Computed values

Ti2Al3 (space group C2/m)
functional: DFT (PBEsol)
cell volume per atom: 15.6 Å3/atom

SnGe₂S₅ (space group P4₁2₁2)
functional: DFT (PBEsol)
cell volume per atom: 24.4 Å3/atom

Fe5Si3 (space group P63/mcm), (10-12) surface
functional: r2SCAN meta-GGA
γ_surf: 1.80 J/m²

KTaB₂O₆(100) slab (space group Pa3̄)
functional: r2SCAN meta-GGA
VBM depth below vacuum: 5.89 eV

CdBeS2 (space group I-42d)
functional: G0W0 with spin-orbit coupling
calculated band gap Eg: 3.99 eV

Sr27O26Te (space group Fm-3m)
functional: HSE06 hybrid DFT
calculated band gap Eg: 3.94 eV

NiTiScSi₂(011) slab (space group Pmmn), spin-restricted
functional: r2SCAN meta-GGA
γ_surf: 1.76 J/m²

FeTcTi₂(221) slab (space group P4/mmm)
functional: r2SCAN meta-GGA
γ_surf: 2.66 J/m²

Ni₂LaSbP(112) slab (space group P4/nmm), spin-restricted
functional: r2SCAN meta-GGA
γ_surf: 1.13 J/m²

CdSiF₆ (space group R3̄)
functional: a hybrid's calculation of manganese's light (HSE06 ΔSCF on r²SCAN+U's structure, scaled to measurement)
Mn²⁺ emission energy: 2.4 eV

Li4In6Se11 (space group C2), (20-1) surface
functional: r²SCAN+rVV10
VBM depth below vacuum: 5.92 eV

Ga₂BeSbAsTe (space group P3m1)
functional: r²SCAN+rVV10
shear modulus of elasticity: 40 GPa
Young's modulus E: 98 GPa

scandium borate (space group C2/c), ion: Cu, by: interstitial, directions: 1
functional: HSE06 (on a learned potential's structures, which DFT didn't relax again where its forces were small, with any size correction from that potential's own relaxations, and in HSE06's lattice)
copper interstitial migration energy along the most favorable pathway (HSE06): 1.67 eV

Sc₈Bi₃Ba₂₀O₂₈ (space group Pmmm)
functional: r2SCAN meta-GGA
cell volume per atom: 20.6 Å3/atom

ZrSrN₂ (space group R3̄m)
functional: r2SCAN meta-GGA
net spin moment: 0.00 μB/atom

V₅CrF₂₄ (space group P1̄)
functional: r²SCAN+rVV10
remark: the magnetic order is undecided
maximum local magnetic moment: 1.62 μ_B